With HSE03, we obtain for FeCu [P4/mmm, #123] a density of states within about 0.2 eV of the Fermi level of 0.333 states/eV per atom, a spin polarisation near the Fermi level of -35.78 % and a largest spin moment on one atom of 3.063 μB. Experimentally, Fe0.5Cu0.5 (alloy, Fm-3m) has an ordered moment of 2.35 μB (for Fe, low-temperature saturation magnetization). Calculations on PtNi2CuTi4 [P4mm, #99] with r2SCAN yield a density of states within about 0.2 eV of the Fermi level of 1.228 states/eV per atom, a Young's modulus (Hill average) of 90.85 GPa, an elastic constant C11 of 178.4 GPa, an elastic constant C12 of 152.8 GPa, an elastic constant C13 of 165.1 GPa and an elastic constant C33 of 202.0 GPa. Calculations on Mg2Sn2S3Se [R-3m] with MS0 yield a density of states within about 0.2 eV of the Fermi level of 0.047 states/eV per atom. Calculations on Cr3Fe2Pt [P3m1, #156] with PBEsol yield a density of states within about 0.2 eV of the Fermi level of 1.219 states/eV per atom, a spin polarisation near the Fermi level of -0.79 % and a largest spin moment on one atom of 0.257 μB. Calculations on Fe2AlSi [P4/mmm, #123] with WC yield a density of states within about 0.2 eV of the Fermi level of 0.905 states/eV per atom and a mean Fermi velocity of 2.729 10⁵ m/s. With r2SCAN, we obtain for Ti3SbTe6 [R-3, #148] (using the Ti3VTe6 cell parameters) a density of states within about 0.2 eV of the Fermi level of 0.687 states/eV per atom. With r2SCAN, we obtain for Y3Pd2Mg [P4/mmm] a density of states within about 0.2 eV of the Fermi level of 0.648 states/eV per atom. With r2SCAN, we obtain for Ta3W2Mo3 [Pmmm, #47] a density of states within about 0.2 eV of the Fermi level of 0.487 states/eV per atom. Calculations on U2PdC2 [I4/mmm, #139] with HSE06 yield a density of states within about 0.2 eV of the Fermi level of 0.302 states/eV per atom, a spin polarisation near the Fermi level of 73.03 % and a largest spin moment on one atom of 1.597 μB. With PBEsol, we obtain for BAl3PSb3 [R3m] a density of states within about 0.2 eV of the Fermi level of 0.092 states/eV per atom. With mBEEF, we obtain for Ca2TaO3 [Immm, #71] a density of states within about 0.2 eV of the Fermi level of 0.418 states/eV per atom. With r2SCAN+rVV10, we obtain for YZrFeGe2 [C2/m] a density of states within about 0.2 eV of the Fermi level of 0.625 states/eV per atom. Calculations on Mg3Cu3P4 [P-43m, #215] with PBEsol yield a density of states within about 0.2 eV of the Fermi level of 0.468 states/eV per atom. Calculations on SrPdCu4 [P-6m2, #187] (biaxial ε∥ = +0.75%, (0001) plane) with N12 (remark: doubtful: the k-mesh, or the interpolation on it, may be too coarse) yield a density of states within about 0.2 eV of the Fermi level of 0.304 states/eV per atom. With r2SCAN+rVV10, we obtain for TiAgCu2 [Pmm2, #25] (using the CoAgCu2 cell parameters) (remark: doubtful) a density of states within about 0.2 eV of the Fermi level of 0.370 states/eV per atom. Calculations on Hf2SnSe3Te3 [P3m1] with MS1 (remark: doubtful: the average over energy may be far from the value at the Fermi level itself, and can even change the other way) yield a density of states within about 0.2 eV of the Fermi level of 0.199 states/eV per atom. With r2SCAN, we obtain for TiCoGa2 [Cmcm, #63] a density of states within about 0.2 eV of the Fermi level of 0.514 states/eV per atom, a shear modulus (Hill average) of 65.72 GPa, a Young's modulus (Hill average) of 172.1 GPa, a Poisson's ratio (Hill average) of 0.310, a longitudinal speed of sound in a polycrystal of 5.700 km/s and a transverse speed of sound in a polycrystal of 2.993 km/s. With r2SCAN, we obtain for CaMnAsH [P4/nmm, #129] (at 10 gigapascals) a density of states within about 0.2 eV of the Fermi level of 0.346 states/eV per atom, a spin polarisation near the Fermi level of -14.45 % and a largest spin moment on one atom of 2.111 μB. Calculations on PdNi2Si2 [I4/mmm] with PBEsol+SOC yield a density of states within about 0.2 eV of the Fermi level of 0.602 states/eV per atom. With PBEsol, we obtain for NbNiNO [P4/nmm, #129] a density of states within about 0.2 eV of the Fermi level of 0.506 states/eV per atom. With WC, we obtain for Sc2Ru4GaIn [P4/mmm, #123] a density of states within about 0.2 eV of the Fermi level of 1.190 states/eV per atom. Calculations on phi-AgIn2 [I4/mcm] (+1.5% uniaxial strain along [110], other dimensions held) with r2SCAN yield a density of states within about 0.2 eV of the Fermi level of 0.388 states/eV per atom, an energy relative to the unstrained cell of 1.101 meV/atom and a uniaxial stress, positive in tension of 0.991 GPa. Calculations on NbRu2Al3 [P4/mmm] with TPSS yield a density of states within about 0.2 eV of the Fermi level of 0.705 states/eV per atom. With PBEsol, we obtain for Ti4MoSi3 [Cmmm, #65] (at 4 gigapascals) a density of states within about 0.2 eV of the Fermi level of 0.873 states/eV per atom.